PBE0 predicts that brownmillerite Sr2In2O5 (+1.6% biaxial strain in the (100) plane) has a calculated Eg (direct) of 3.028 eV.
LDA predicts that hexagonal delafossite ScCuO2 has a calculated Eg (direct) of 2.370 eV. Measurements on ScCuO2 (3-layer polytype, R-3m) find an optical gap of 3.88 eV (powder, UV-vis absorption spectra).
TASK gives B3 BeSe (-3% biaxial strain in the (111) plane) a calculated Eg (direct) of 5.679 eV. Experimentally, unstrained BeSe (zincblende, F-43m) has a smallest direct gap of 5.5 eV (direct gap at zone centre).
HSE predicts that ZnSnGePAs (P1) (-2% biaxial strain in the (001) plane) has a calculated Eg (direct) of 0.679 eV.
HSE06+D3 gives BiTe2Br4 (P-1) a calculated Eg (direct) of 1.687 eV.
BEEF-vdW predicts that Ag3AuHg2O8 (P-1) (-1% uniaxial strain along [100]) has a calculated Eg (direct) of 0.875 eV.
HSE gives Ge2SiN4 (I-42d) a calculated Eg (direct) of 4.448 eV and a 50th-percentile optical transition energy of 10.75 eV.
HSE06@PBE gives InGaSSe (Pmn21) (-2% biaxial strain in the (001) plane) a calculated Eg (direct) of 2.361 eV.
HSE06+D3 gives C8H4N2 (P21/c) (at 1.5 GPa) a calculated Eg (direct) of 4.065 eV.
HSE predicts that Fr4CdP2 (R-3m) has a calculated Eg (direct) of 1.120 eV and a hole conductivity effective mass (directional harmonic mean) of 1.069 m_e.
HSE predicts that LiLuPtGe (F-43m) has a calculated Eg (direct) of 0.977 eV and a hole conductivity effective mass (directional harmonic mean) of 0.189 m_e.
evGW0@r2SCAN gives La2SiBr2 (P-3m1) a calculated Eg (direct) of 0.805 eV.
r2SCAN0 gives Hf2CN4 (P-3m1) a calculated Eg (direct) of 4.828 eV.
r2SCAN+D3(BJ) gives C2H6Cd (P21/c) (at 2 GPa) a calculated Eg (direct) of 4.257 eV.
HSE gives CuInSn2O6 (R3) (-3% uniaxial strain along [0001]) (remark: doubtful) a calculated Eg (direct) of 0.445 eV.
LDA predicts that C12H12N2Te2 (P-1) (-1.2% uniaxial strain along [001]) has a calculated Eg (direct) of 1.219 eV.